formula	theory	cell volume per atom [Å^3/atom]	measured
alpha-beryllium sulphate	GGA-PBE	12.3	volume = 11.59 Å³/atom (diffraction)